CeH2CP2O6 (C2/m): calculated and measured properties

Volume. Calculations give 11.84 Å³/atom with r2SCAN+U. Measurements give 12.24 Å³/atom (296 K, diffraction).